At the DFT-r2SCAN level, AgAuIn₂ (Fm3̄m) (on the lattice of Mg2AuAg) (remark: doubtful) shows a mean Fermi velocity of 10.94 10⁵ m/s.
At the DFT-HSE06 level, chalcostibite CuS₂Sb (-1.6% biaxial strain in the (001) plane) shows a volume of 21 Å³ per atom. In experiments on unstrained CuS2Sb (Pnma), the volume is 20.69 Å³/atom (diffraction).